First-principles data

Formula & Symmetry & System & experiment & Theory & Remark & Highest zone-center phonon frequency [cm-1] \\
\hline
Mo2 S8 Sn1 Zr1 & P2 & - & - & GFN1-xTB (tight binding) & doubtful: it relaxed to a cell whose proportions differ from the given one's by over 8%; without LO-TO splitting & 369 \\
wurtzite GaSb & - & under biaxial strain of -3% in the (10$\bar{1}$0) plane, other dimensions fixed & unstrained GaSb (zinc blende, F-43m): highest zone-centre phonon 225.6 cm⁻¹ (Raman scattering) & PBEsol & without LO-TO splitting & 240 \\